First-principles data

- A-type yttrium oxide (No. 164), sheared by +5.4% between the [0001] and [11-20] axes: sX-LDA calculated direct band gap 5.610 eV [experiment: unstrained Y2O3 (Ia-3): band gap 5.6 eV (approximate)]
- Sb4GaPAs4 (R3m), on the lattice of In4GaPAs4: PBEsol (remark: without LO-TO splitting) ω_max(Γ) 199 1/cm
- Zn₆S₂Se₃Te (No. 156): Stillinger-Weber (force field) Hill-averaged shear modulus GH 34.73 GPa, aggregate Young's modulus Y (VRH) 91.80 GPa, elastic constant C11 144.8 GPa, elastic constant C12 70.26 GPa, elastic constant C13 55.14 GPa, elastic constant C33 125.7 GPa
- V₂H (divanadium hydride) (No. 141): PBEsol formation energy from the elements -0.2 eV/atom
- HgCdSeTe (No. 6): WC lowest zone-center optical phonon frequency (negative if imaginary) 23.11 1/cm
- Al₃CuCa₃Ge₂ (No. 189): HSE06 calculated bandgap energy 0.0 eV
- CrB-type molybdenum monoboride, +3.6% isotropic strain within the (100) plane: r2SCAN lattice parameter along the a axis 3.076 Å, cell length b 8.802 Å, lattice constant c 3.194 Å, mass per unit volume 8.201 g/cm³, average nearest-neighbor distance 2.120 Å, distance from molybdenum to the closest atom in its first coordination shell 2.340 Å [experiment: MoB (Cmcm): a = 3.142, b = 8.496, c = 3.072 Å (on the paper's own axes); unstrained MoB (β, Cmcm): density 8.4 g/cm³]
- ordered Sr₀.₅Ca₀.₅Br (No. 166), +1.5% uniaxial strain parallel to [1-100]: PET-OMat-S (machine-learned potential) energy difference ΔE with respect to the unstrained lattice 0.469 meV per atom, uniaxial stress (tension positive) 0.239 GPa